Sb2SiO5 (Cmc21)
functional: r2SCAN
formation energy: -1.95 eV/atom

NaAgBr2 (Pmmn)
functional: r2SCAN
formation energy: -1.08 eV/atom

Li2ScRhSi2 (Pmn21)
functional: PBEsol
formation energy: -0.57 eV/atom

ErCoSi2 (Cmcm)
functional: r²SCAN+rVV10
formation energy: -0.78 eV/atom

Mg2TlPb (Fm-3m)
functional: r2SCAN
formation energy: -0.05 eV/atom

Sr3Ru(CN)4 (P-1)
functional: r²SCAN+rVV10
formation energy: -0.64 eV/atom

Rb3Ga4Al5 (I-4m2)
functional: r2SCAN
formation energy: -0.09 eV/atom

AgCl (P63/mmc)
functional: r²SCAN+rVV10
formation energy: -0.66 eV/atom
measured: AgCl (chlorargyrite, Fm-3m): formation enthalpy = -127.1 kJ/mol (298.15 K)

ximengite (BiPO4)
functional: r2SCAN
formation energy: -2.08 eV/atom
measured: BiPO4 (monoclinic, P21/c): formation enthalpy = -1173 kJ/mol

CdAs2 (I4122)
functional: r²SCAN+rVV10
formation energy: -0.13 eV/atom
measured: formation enthalpy = -23.4 kJ/mol (emf of a molten-salt cell)

LaOs4Sb12 (Im-3)
functional: r2SCAN
formation energy: -0.26 eV/atom

(NO2)NO2Cl2F4 (P1)
functional: r²SCAN+D4
formation energy: -0.49 eV/atom

double perovskite La2FeCrO6 (R-3)
functional: r²SCAN+U
formation energy: -3.01 eV/atom

Lu3Pd2PtPb3 (P-62m)
functional: r2SCAN
formation energy: -0.77 eV/atom

Ta3Au7Cd6 (P4/mmm), without spin polarization
functional: r²SCAN+rVV10
formation energy: -0.18 eV/atom

SrPt2Cd2 (I4/mmm)
functional: r2SCAN
formation energy: -0.65 eV/atom

Ni2Si3P5 (Imm2)
functional: r2SCAN
formation energy: -0.29 eV/atom

CaPd2Zn (I4/mmm)
functional: r2SCAN
formation energy: -0.56 eV/atom

LiMg2Pt3Sb3 (Imm2)
functional: r2SCAN
formation energy: -0.74 eV/atom

TlIF4 (I4/mcm)
functional: HSE06
formation energy: -1.56 eV/atom

Pb2Ta2O7 (Cmc21)
functional: HSE06
formation energy: -2.31 eV/atom

CsAcSe2 (R-3m)
functional: r²SCAN+rVV10
formation energy: -2.10 eV/atom

AgSbTe2 (P3m1)
functional: HSE06
formation energy: -0.13 eV/atom
measured: AgSbTe2 (Fm-3m): formation enthalpy = -44.5 kJ/mol (298 K, EMF)

K2PtAs2 (Cmcm)
functional: r2SCAN
formation energy: -0.62 eV/atom

KBiTe2 (R-3m)
functional: rev-vdW-DF2
formation energy: -0.62 eV/atom

Sn2O3F2 (C2/m)
functional: r2SCAN
formation energy: -2.03 eV/atom

Cs3LaOBr4 (Cmmm)
functional: r2SCAN
formation energy: -2.40 eV/atom

Po2O3(CO3) (Cmc21)
functional: r²SCAN+rVV10
formation energy: -1.20 eV/atom

LuZnF5 (I-4)
functional: r2SCAN
formation energy: -3.50 eV/atom

CeCu2In (Fm-3m)
functional: PBE
formation energy: -0.25 eV/atom

LaIrP (P63/mmc)
functional: r2SCAN
formation energy: -1.30 eV/atom

KAsF6 (P312)
functional: r²SCAN+rVV10
formation energy: -2.65 eV/atom